At the MACE-MPA-0 (machine-learned potential) level, CaBi2O6 in P-31m shows an energy of formation of -1.51 eV/atom.
According to DFT-PBEsol, Be₃ZnS₂Se₂ in #160 (biaxial ε∥ = -1.5%, (0001) plane) has a volume of 16.4 Å³/atom.
According to mTASK, CaSnN₂ in #122 has a theoretical smallest direct gap of 2.658 eV. Experiment gives CaSnN2 (R-3m) a band gap of 2.3 eV (UV-vis diffuse reflectance).
At the DFT-PBEsol level, Nb₂VMn₃ in #123 (biaxial ε∥ = +3%, (110) plane) shows a lowest optical phonon at the zone centre (negative if imaginary) of 88.55 cm⁻¹.
According to PET-OMat-S (machine-learned potential), Sr4AsP11 in P1 has a lowest optical phonon at the zone centre (negative if imaginary) of 34.09 cm⁻¹.
According to DFT-r2SCAN, La₂TeSeH₂ in #187 has a mean electron mass of 0.35 m_e.
According to DFT-PBEsol, In₂Al₃P₅ in #119 (at 3 GPa) has a lattice constant a of 3.935 Å, a lattice constant c of 27.81 Å, a density of 3.590 g/cm³ and a mean distance to the nearest neighbour of 2.394 Å.
According to DFT-r2SCAN, Mg₂Sb₂O₇ in #12 has a mean electron mass of 0.37 m_e.
According to DFT-PBEsol, TlAsF₄ in #5 has a volume of 18.9 Å³/atom.
At the SevenNet-l3i5 (machine-learned potential) level, TaTiGe in #139 shows an elastic constant C44 of 75.10 GPa, a Poisson's ratio (Hill average) of 0.349, a longitudinal speed of sound in a polycrystal of 5.145 km/s, a transverse speed of sound in a polycrystal of 2.478 km/s and an elastic Debye temperature of 327.8 K.
At the DFT-r2SCAN level, Ca₂FeO₃ in #71 shows a density of states within about 0.2 eV of the Fermi level of 0.178 states/eV per atom and a spin polarisation near the Fermi level of -9.86 %.
At the TASK level, NaLi₃Se₂ in #115 shows a mean electron mass of 0.41 m_e.
According to r2SCAN+SOC, RuPt₂CuAl₂ in #115 has a density of states within about 0.2 eV of the Fermi level of 0.618 states/eV per atom.
According to HSE12, BSiGeP in #9 has a volume of 15.8 Å³/atom.
At the DFT-r2SCAN level, Tl₂HSBr in #11 (under uniaxial strain of +2% in the [100] direction, other dimensions fixed) (remark: without LO-TO splitting) shows a top optical phonon of 2622 cm-1.
At the PET-MAD-S 1.6+D3(BJ) (machine-learned potential) level, AlGaNP in #1 shows a volume of 15.0 Å³/atom.
At the DFT-HSE06 level, Cs₂KMoBr₃F₃ in #42 shows an energy of formation of -2.14 eV/atom.
According to DFT-r2SCAN, Cu₅Sn in #10 has a volume of 13.1 Å³/atom.
At the DFT-HSE06 level, NaAlSbH in #160 shows a theoretical smallest direct gap of 2.823 eV.
According to OFR2, Na3ScO3 in Pm-3m has an energy of formation of -2.11 eV/atom.
At the PBE0 level, Cd₂Hg₄STe₅ in #156 (under uniaxial strain of +1.5% in the [11̄00] direction, other dimensions fixed) (remark: doubtful) shows a theoretical smallest direct gap of 0.487 eV.
According to r2SCAN+SOC, PdAu₂Sn₄ in #166 (under uniaxial strain of +3% in the [0001] direction, other dimensions fixed) has a density of states within about 0.2 eV of the Fermi level of 0.407 states/eV per atom, an energy relative to the unstrained cell of 7.242 meV/atom and a uniaxial stress, positive in tension of 3.246 GPa.
According to TM, BaCuAs₂ in #63 (biaxial ε∥ = -0.5%, (001) plane) has a density of states within about 0.2 eV of the Fermi level of 0.333 states/eV per atom.
At the optB86b-vdW level, PtCu3Al4 in P4/mmm shows an energy of formation of -0.37 eV/atom.